Calculated properties

In the lab, unstrained Ag2S4SiZn (Pc) shows an optical gap of 3.28 eV (at an unstated temperature, by diffuse reflectance spectroscopy). wurtzite-kesterite Ag₂S₄SiZn (ε = +1.5% along [001], all other strain components zero) was studied in HSE06 hybrid DFT, where its computed lowest direct band-gap energy E_dir equals 3.030 eV, its hole eff. mass (directional harmonic avg.) equals 0.887 m_0, its ΔE vs. the undeformed cell equals 1.139 meV per atom and its σ_uniaxial (tensile > 0) equals 1.303 GPa.

Cs₂F₆KTi (space group #225) (-1.5% equibiaxial strain in (111)) was studied in GGA-PBEsol, where its computed band gap equals 0.00 eV.

FePdSb₂Ti₂ (space group #122) (2.5 GPa) was studied in HSE06 hybrid DFT, where its computed lowest direct band-gap energy E_dir equals 1.366 eV.

Within EAM (force field), TaW₅ (space group #123) (+1% equibiaxial strain in (001)) is found to have a ΔE vs. the undeformed cell of 4.853 meV per atom and a mean in-plane stress (negative in compression) of 4.783 GPa.

BaGa₂O₄ (barium gallate) (space group #62) was studied in GGA-PBEsol, where its computed band gap equals 2.24 eV.

Within MACE-MPA-0+D3(BJ) (machine-learned potential), AgC₄N₃ (silver tricyanomethanide) (space group #46) (-0.8% equibiaxial strain in (010)) is found to have a ΔE vs. the undeformed cell of 0.696 meV per atom and a mean in-plane stress (negative in compression) of -0.915 GPa.

STeV (space group #10) (AFM stacking of FM (010) layers) was studied in r²SCAN+D3(BJ), where its ρ_calc equals 5.439 g/cm³ and its mean nearest-neighbour distance equals 2.471 Å.

Within GGA-PBEsol, F₆InSb (space group #148) (remark: doubtful: it relaxed to a cell whose proportions differ from the given one's by over 8%) is found to have an electron effective mass of 0.61 m_0.

CoPdPtTe₆ (space group #149) was studied in BLYP, where its computed band gap equals 0.00 eV.

S₄ScTa (space group #10) was studied in r²SCAN+D3(BJ), where its Voigt–Reuss–Hill shear modulus equals 28.75 GPa, its isotropic Young's modulus in the Voigt–Reuss–Hill (VRH) scheme equals 69.42 GPa and its VRH Poisson's ratio equals 0.207.

Within GAM, AlCo₄Mn₃ (space group #65) is found to have a DOS within ~0.2 eV of EF of 1.106 states/eV per atom, a spin polarisation in the vicinity of the Fermi level of -3.77 % and a largest on-site spin moment of 3.016 μB.

Au₃C₆CsN₆Pd (space group #149) was studied in vdW-DF3-opt2 (remark: doubtful: it includes the strain energy of another functional's geometry), where its enthalpy of formation equals 0.35 eV per atom.

CrCoPt2 (space group P4/mmm) (+4.5% biaxial strain in the (001) plane) was studied in GGA-PBEsol (remark: doubtful), where its magnetic moment per atom equals 0.28 μB/atom.

Experiment gives C7H9N (Fdd2) at ambient pressure a volume of 9.48 Å³/atom (120 K, diffraction). Within r²SCAN+rVV10, C₇H₉N (space group #43) (2 GPa) is found to have a volume per atom of 7.9 A^3/atom.

Within DFT-LDA, C₂SiTi (space group #186) is found to have a computed band gap of 0.97 eV.

Within SevenNet-l3i5 (machine-learned potential), BaO₆PtRu (space group #163) is found to have a Voigt–Reuss–Hill shear modulus of 31.72 GPa, an isotropic Young's modulus in the Voigt–Reuss–Hill (VRH) scheme of 84.60 GPa, a max. Γ phonon freq. (computed cell) of 598.2 cm^-1, a total energy with respect to the P312-ordered phase of -0.166 meV per atom, a VRH Poisson's ratio of 0.334 and a polycrystalline longitudinal sound velocity of 4.489 km/s.

ordered Hf₀.₇₅Zr₀.₂₅Ru (space group #12) was studied in PET-OMAD-S (machine-learned potential), where its enthalpy of formation equals -0.74 eV per atom.

Cl₁₀H₆Pb₄Si₄ (space group #2) (4.5 GPa) was studied in HSE06+D3, where its computed lowest direct band-gap energy E_dir equals 2.627 eV.

Within CHGNet 0.3.0 (machine-learned potential), Fe₆GaTl (space group #123) (+1.5% equibiaxial strain in (001)) (remark: doubtful: it relaxed to a cell whose proportions differ from the given one's by over 8%) is found to have a ΔE vs. the undeformed cell of 0.905 meV per atom and a mean in-plane stress (negative in compression) of 0.632 GPa.

Within r²SCAN+rVV10, Co₃Ni₄RuSi₄ (space group #6) (remark: doubtful: the cells may be in different spin or electronic states, so their differences needn't come from the stated change) is found to have a DOS within ~0.4 eV of EF of 0.465 states/eV per atom.

Within rSCAN, CsCdCoH6 (space group P312) (at 9 GPa) is found to have an electron effective mass of 1.07 m_0.

Within HSE06 hybrid DFT, FeIr2Al4 (space group P42/mmc) (remark: doubtful: it includes the strain energy of another functional's geometry) is found to have a total energy with respect to the I4/mmm-ordered phase of -9.637 meV per atom.

AlB2-type chromium diboride (-1% equibiaxial strain in (0001)) was studied in HSEsol, where its magnetic moment per atom equals 0.74 μB/atom.

Experiment gives ZnSnAs2 (I-42d) a formation enthalpy of -58.6 kJ/mol. Within GGA-PBEsol, ZnSnAs₂ (zinc tin arsenide) (space group #40) is found to have an enthalpy of formation of -0.13 eV per atom.